Simulation summary

formula, symmetry, system, method, remark, result, lab value
HfTaB3, #63, -, DFT-r2SCAN, -, net magnetization 0.0 μB/atom, -
WMoB (111), #69, -, DFT-r2SCAN, -, surface energy per unit area 3.3 J/m2, -
L21 Co2MnGa, -, -, DFT-r2SCAN, -, volume per atom 11 Å³/atom, -
Cs4MnF6, #167, "gap: HSE06, wavelength: 589, thickness: 500", r2SCAN+U, -, calculated Kane energy at the minimum direct band gap 0.00 eV, -
CuNbO3, #5, -, DFT-r2SCAN, -, shear modulus G 25 GPa; modulus of elasticity 69 GPa, -
NaUF6, Fm-3m, (100) surface, the study of adsorption in HSE06+D4 (starting from r2SCAN+rVV10's structures), -, ΔE_ads(CO) at the HSE06-D4 level -0.21 eV, -
ordered CdTe0.2Se0.8, #119, -, r2SCAN+rVV10, -, volume per atom 30 Å³/atom, -
Ba2FeUO6, Fm-3m, interstitial C, r2SCAN+U, -, binding energy for single-C insertion -3.76 eV; partial atomic volume of a single added C atom 36.5 Å³; change in the cell's net magnetic moment due to a single carbon interstitial -4 Bohr magnetons, -
Ca8In15SbO32, R-3m, -, r2SCANh, -, calculated SOC-corrected band gap 1.70 eV; density ρ 5.56 g/cm³; ΔE vs. competing phases 50 meV per atom, -
cobalt monoarsenide (10-11), #194, -, DFT-r2SCAN, -, surface energy per unit area 1.2 J/m2, -
Bi2S6O21, #2, -, DFT-r2SCAN, -, volume per atom 14 Å³/atom, -
diamond (carbon), -, Mn on a lattice site, "the study of a defect (r2SCAN, against HSE06's band edges)", -, "defect formation energy (DFE) with EF at the center of the band gap, under defect-favoring growth conditions 7.27 eV", -
RbPt10Ge4 (001), #123, -, DFT-r2SCAN, -, vacuum work function 2.1 eV, -
BaYCuTe3 (130), #63, -, r2SCAN+rVV10, -, surface energy per unit area 0.5 J/m2, -
calcium indium oxide (100), #227, another cut of the same face, DFT-r2SCAN, -, surface energy per unit area 1.1 J/m2, -
K2S3, Cmc21, -, r2SCAN+rVV10, -, E_form -1.0 eV atom⁻¹, "formation enthalpy -467 kJ/mol (at 298 K, from a table of recommended values)"
LaCeN2, #166, -, DFT-r2SCAN, the magnetic order is undecided, largest site-resolved magnetic moment 0.47 Bohr magnetons; saturation magnetisation μ_0M_s 0.00 T; spin polarization ratio at the Fermi energy (absolute value) 0.00 %; energy of the lowest non-ferromagnetic order relative to the ferromagnetic state -2 meV per magnetic atom, -
Ni2SbTe, #187, -, DFT-r2SCAN, -, shear modulus G 47 GPa; modulus of elasticity 124 GPa, -
La16FeO16Se3S8, #8, -, r2SCANh, -, E_form -3.1 eV atom⁻¹, -
Cs4BaCl6 (21-31), #167, -, r2SCAN+rVV10, -, surface energy per unit area 0.2 J/m2, -
ordered Ba0.25Ca1.75Hf3O8, #8, -, DFT-r2SCAN, -, shear modulus G 52 GPa; modulus of elasticity 136 GPa, -
MnNiAs, #189, -, DFT-r2SCAN, -, shear modulus G 51 GPa; modulus of elasticity 134 GPa, -
Fe5Ni3 (104), #123, slab: large, the study of adsorption in BEEF-vdW (on RPBE's structures), -, BEEF-vdW ensemble uncertainty in the O adsorption energy 0.21 eV, -
YPS (100), #62, -, DFT-r2SCAN, "on (100), next to P and Y", "Ea(H2(g) dissociative adsorption, r2SCAN) 0.831 eV; dissociation barrier of adsorbed H2 (r2SCAN) 1.01 eV; transition-state (TS) energy for H2 splitting at the r2SCAN level 0.83 eV; adsorption energy ΔE_ads of H2 dissociated into neighboring fragments, calculated with r2SCAN 0.83 eV", -